Computed values

Task: estimate the PBE result for C substituting for N (next to 1 In, 4 Sc and 1 Y) in YScInN3 [Imm2] (under -1% of biaxial strain in the (100) plane, 6.67% C).
Answer: lattice parameter along the a axis 3.311 angstrom, lattice constant b 3.375 angstrom, lattice parameter c 14.03 angstrom, mean dopant–neighbour distance over the 6 closest atoms 2.362 angstrom and lattice volume change on a per-atom basis 0.468 %

Task: estimate the PBEsol result for ZrTiO4 [Pmc21].
Answer: lattice parameter along the a axis 3.855 angstrom, lattice constant b 9.344 angstrom and lattice parameter c 6.130 angstrom

Task: estimate the PBE result for an atomically thin sheet of Sn3S2Se3Te.
Answer: lattice parameter along the a axis 3.855 angstrom, lattice constant b 20.02 angstrom and height difference Δz between the highest and lowest atoms 3.530 angstrom

Task: estimate the PBE+D3(BJ) result for a substitutional vanadium impurity at the W site in 2H-tungsten disulfide (under +4.5% of biaxial strain in the (0001) plane, 1 in 8).
Answer: lattice parameter along the a axis 3.296 angstrom, lattice parameter c 11.85 angstrom, mean dopant–neighbour distance over the 6 closest atoms 2.395 angstrom and lattice volume change on a per-atom basis -0.944 %

Task: estimate the PBE result for InSn [I-4m2, tetragonal].
Answer: lattice parameter along the a axis 5.939 angstrom, lattice parameter c 3.205 angstrom, crystallographic density D_x 6.862 g/cm3, nearest-neighbor distance averaged over all atoms 3.076 angstrom and average nearest-neighbor distance around In (CN = 6) 3.119 angstrom

Task: estimate the PBE+D3(BJ) result for Br substituting for Se in 2H-WSe2 [P63/mmc] (under +1% of biaxial strain in the (0001) plane, 25% Br).
Answer: lattice parameter along the a axis 3.310 angstrom, lattice parameter c 13.11 angstrom, mean dopant–neighbour distance over the 3 closest atoms 2.712 angstrom and lattice volume change on a per-atom basis 3.046 %

Task: estimate the PBEsol result for a (001) slab of Rb2CaH4 (about 15 Å thick).
Answer: lattice parameter along the a axis 4.439 angstrom and height difference Δz between the highest and lowest atoms 11.87 angstrom

In experiments on PbO (P4/nmm), a = 3.968, c = 4.999 Å (77 K, diffraction) and the density is 9.13 g/cm³ (α).
Q: What does rev-vdW-DF2 give for alpha-PbO [P4/nmm]?
A: The lattice parameter along the a axis is 4.033 angstrom, the lattice parameter c is 5.038 angstrom, the crystallographic density D_x is 9.048 g/cm3, the nearest-neighbor distance averaged over all atoms is 2.341 angstrom and the avg. interlayer spacing is 5.038 angstrom.